DFT results

In2GaAl2N5 [R3m] (-1.2% biaxial strain in the (0001) plane) was studied in GGA-PBEsol, where its V/N equals 12 Å3/atom. hexagonal PtMo2NbS8 [P-6m2, No. 187] was studied in DFT-LDA, where its V/N equals 17 Å3/atom. rhombohedral VScAs2 [R-3m, No. 166] was studied in PET-OMat-S (machine-learned potential), where its V/N equals 18 Å3/atom. beta-NaFeO2-type ZnGeN2 (under biaxial strain of +1.5% in the (001) plane) was studied in GGA-PBEsol, where its V/N equals 12 Å3/atom. As measured, unstrained ZnGeN2 (Pna21) has a volume of 11.40 Å³/atom (diffraction). Within GGA-PBE, orthorhombic Ga4Ni5Ge [Cmcm, No. 63] is found to have a V/N of 13 Å3/atom. Within GGA-PBE, Nb2CSn MAX phase [P63/mmc, No. 194] is found to have a V/N of 16 Å3/atom. Within DFT-LDA, trigonal Ge2SbAlTe5 [P3m1, No. 156] (under biaxial strain of +2% in the (0001) plane) is found to have a V/N of 28 Å3/atom. tetragonal Ni9PtFeMn [P4mm, No. 99] (under biaxial strain of +1% in the (110) plane) was studied in SevenNet-0 (machine-learned potential), where its V/N equals 12 Å3/atom. Within GGA-PBEsol, cubic ZrFeF6 is found to have a V/N of 17 Å3/atom. Within CHGNet 0.3.0 (machine-learned potential), orthorhombic ZnHgCdTe3 [Imm2, No. 44] (under biaxial strain of +1.5% in the (001) plane) is found to have a V/N of 34 Å3/atom. HfMnGe [P-62m] (+1.5% uniaxial strain along [0001]) was studied in GGA-PBEsol, where its V/N equals 16 Å3/atom. rhombohedral CoRuSi4 [R-3m, No. 166] was studied in PET-OMat-S (machine-learned potential), where its V/N equals 14 Å3/atom. trigonal SnZrHfPb3O9 [P3m1, No. 156] was studied in GGA-PBEsol, where its V/N equals 14 Å3/atom. Within DFT-LDA, cubic HfSrO3 (P = 9 GPa) is found to have a V/N of 13 Å3/atom. rhombohedral NbVSiN [R3m, No. 160] was studied in PET-OMat-S (machine-learned potential), where its V/N equals 13 Å3/atom. cubic ZrSrO3 (P = 3 GPa) was studied in PET-MAD-S 1.6 (machine-learned potential), where its V/N equals 14 Å3/atom. As measured, ZrSrO3 (Pnma) at ambient pressure has a volume of 13.79 Å³/atom (diffraction).